[r2SCAN0] BeO (P42/mnm), +1% [001] uniaxial strain, lateral dimensions fixed: theoretical band gap = 10.25 eV; vs lab value: unstrained BeO (P63mc): band gap 10.6 eV
[PET-OMat-S+D3(BJ) (machine-learned potential)] Ga2AlP3 (I-4m2), at 6 GPa: mean lattice thermal conductivity at 300 K = 46.58 W/(m K), lattice thermal conductivity across the c axis at 300 K = 50.49 W/(m K), mean lattice thermal conductivity at 300 K with a single isotope of each element = 47.97 W/(m K)
[PBEsol] TiNi4Cu (F-43m): lowest optical phonon at the zone centre (negative if imaginary) = 77.86 cm⁻¹
[rVV10] Zr3S4Te2 (P-3m1), at 6 GPa: lowest optical phonon at the zone centre (negative if imaginary) = 32.71 cm⁻¹
[MS2] Pd3SeS5 (R3): density of states within about 0.2 eV of the Fermi level = 0.249 states/eV per atom
[PBEsol] Rb4SnPbAs4 (I222) (remark: doubtful): static dielectric constant = 14.4
[PET-MAD-S 1.6 (machine-learned potential)] calcite-type GaBO3 (R-3c), -0.8% uniaxial strain along [0001]: mean lattice thermal conductivity at 300 K = 16.83 W/(m K), lattice thermal conductivity across the c axis at 300 K = 16.08 W/(m K), lattice thermal conductivity along the c axis at 300 K = 18.31 W/(m K), mean lattice thermal conductivity at 300 K with a single isotope of each element = 17.16 W/(m K)
[PET-MAD-S 1.6 (machine-learned potential)] PbGe2F6 (C2/m) (remark: without LO-TO splitting): highest zone-center phonon frequency = 535 cm-1
[GFN1-xTB (tight binding)] Si7C (P-4m2), +1% biaxial strain in the (001) plane, other dimensions held (remark: doubtful: so small a gap may close between the k-points): theoretical band gap = 0.06 eV
[PBEsol] CaRuIrSi2 (I-4m2): bulk modulus = 142 GPa
[r2SCAN+SOC] Ba3SrCa2F6 (C2/m): energy of mixing from BaCaF2 and BaSrF2 in the R-3m structure = 1.923 meV/atom
[LDA] Ti3NbC2 (R-3m): density of states within about 0.4 eV of the Fermi level = 0.661 states/eV per atom
[MS2] Ge2Si (I41/amd), biaxially strained by +2% in the (110) plane: energy relative to the unstrained cell = 8.083 meV/atom, mean in-plane stress, positive in tension = 2.917 GPa
[r2SCAN] K2SnSe3 (P-1), -1.5% biaxial strain in the (001) plane, other dimensions held: mean distance to the nearest neighbour = 2.776 Å, shortest distance from Se to its first shell of neighbours = 2.471 Å, longest distance from Se to its first shell of neighbours = 2.619 Å
[BEEF-vdW] CaAu2AgZn2 (P-3m1), biaxially strained by -3% in the (0001) plane: volume = 20.0 Å³/atom
[rVV10] I3BrCl4 (Pm): hole mass (harmonic mean over directions) = 1.552 m_e, shear modulus (Hill average) = 4.88 GPa, Young's modulus (Hill average) = 12.91 GPa, highest zone-centre vibration of the computed cell = 276.5 cm⁻¹, energy of mixing from ICl and BrCl in the Cm structure = 10.31 meV/atom, Poisson's ratio (Hill average) = 0.323
[PBEsol] TaNbV2N4 (Pmm2) (remark: without LO-TO splitting): highest zone-center phonon frequency = 718 cm-1
[MACE-MPA-0 (machine-learned potential)] Ni2AgGe (P4/mmm): elastic constant C44 = 75.67 GPa, Poisson's ratio (Hill average) = 0.362, longitudinal speed of sound in a polycrystal = 4.698 km/s, transverse speed of sound in a polycrystal = 2.186 km/s, elastic Debye temperature = 309.2 K
[r2SCAN] half-Heusler MnCoTe: formation energy = -0.17 eV/atom
[PBEsol] KRb2CuO2 (I4/mmm): theoretical smallest direct gap = 1.127 eV
[r2SCAN] WMoRh2 (P4/mmm) (remark: without LO-TO splitting): highest zone-center phonon frequency = 221 cm-1
[r2SCAN] MgZn3Se3Te (P3m1) (remark: without LO-TO splitting): highest zone-center phonon frequency = 306 cm-1
[PBEsol] Bi2Se3 (P21/m), biaxially strained by -1.5% in the (100) plane: volume = 29.9 Å³/atom; vs lab value: unstrained Bi2Se3 (R-3m): volume 28.38 Å³/atom (diffraction)
[QSGW] ordered Sn0.375Si0.625 (I-42m): theoretical smallest direct gap = 1.113 eV